DFT results

formula  space group  case  method  volume per atom [Å3/atom]  lab value
BeIn₂Te₄  I-4, no. 82  -  r2SCAN  32.4  -
RhTeCl  P6₃/mmc, no. 194  -  r2SCAN+rVV10  24.6  -
Ta₂ReOs  Fm-3m, no. 225  -  PBE  16.3  -
Ru₂VGa  R-3m, no. 166  spin-unpolarized  r2SCAN  13.4  -
K5Ag3F12  P-1  -  r2SCAN  16.6  -
Cs₄Be₂TeS₃  Pmc2₁, no. 26  -  HSEsol  31.2  -
TiOF2  P-6m2  -  r2SCAN  15.1  -
Ra₂FeGeO₆  P2₁, no. 4  -  r2SCAN  18.1  -
RuAsP  Pmn2₁, no. 31  -  r2SCAN  15.7  -
LiNbO3  R-3  -  HSE06  11.9  volume 11.26 Å³/atom (diffraction)
Ac₂NiCrO₆  I4/m, no. 87  -  r2SCAN+U  12.3  -
CeAlF₆  R-3, no. 148  -  r2SCAN+U  14.7  -
IrVO₄  Pmmm, no. 47  -  r2SCAN  10.2  -
TaCo₂PH  Cmcm, no. 63  -  r2SCAN  10.1  -
Rh₂VGe  I4/mmm, no. 139  -  PBE  13.9  -
TiO₂ (titanium dioxide)  C2/m, no. 12  -  r2SCAN  13.1  TiO2 (P42/mnm): volume 10.40 Å³/atom (diffraction)
Au₃In₃Sn₄Bi₂  P3m1, no. 156  -  r2SCAN  26.6  -
Er₂NiBi₂  R3m, no. 160  -  r2SCAN  25.4  -
Co2F5  Cm  -  r2SCAN+U  12.4  -
LiSrF3  R-3c  -  r2SCAN0  11.1  -
BeTe (beryllium telluride)  P6₃mc, no. 186  -  r2SCAN  22.6  -
NiS₂O₇  P2₁, no. 4  -  PBE  13.5  -
UNSe  P4/nmm, no. 129  -  r2SCAN  17.4  -
BaSr₂B₂N₄  I4/mmm, no. 139  -  r2SCAN+rVV10  16.7  -